DFT results

As2Au2CsK2Na [Pm, #6] | PBEsol | cell volume per atom 29.2 A^3/atom
GdBiSO2 [Cm] | PBEsol | cell volume per atom 19.8 A^3/atom
GeRu3SiW [I4/mmm, #139] | r2SCAN | cell volume per atom 13.5 A^3/atom
MnCo3Ga2 [Cmmm] | PBEsol | cell volume per atom 11.3 A^3/atom
Al3GaAs3Sb [Cm] | MACE-MPA-0 (machine-learned potential) | cell volume per atom 24.9 A^3/atom
Co2HfNb2Si4Ti [Cm, #8] | r2SCAN | cell volume per atom 14.3 A^3/atom
CrB-type strontium monogermanide | r2SCAN | cell volume per atom 28.8 A^3/atom [measured: volume 28.46 Å³/atom (diffraction)]
AlCoCu4Pt [Pm, #6] | EAM (force field) | cell volume per atom 12.7 A^3/atom
AgCuLa2 [Pmn21, #31] | PBEsol | cell volume per atom 25.5 A^3/atom
As4GaIn3 [Pm-3m, #221] | r2SCAN | cell volume per atom 22.1 A^3/atom
Ba6InMg2 [Fmmm, #69] | PBEsol | cell volume per atom 45.4 A^3/atom
AlBInP3 [P3m1, #156] | r2SCAN | cell volume per atom 19.2 A^3/atom